DFT results

Experimentally, InCl (P213) has a volume of 29.56 Å³/atom (diffraction). r2SCAN predicts that InCl (Cmcm) has a cell volume per atom of 29.4 Å^3/atom.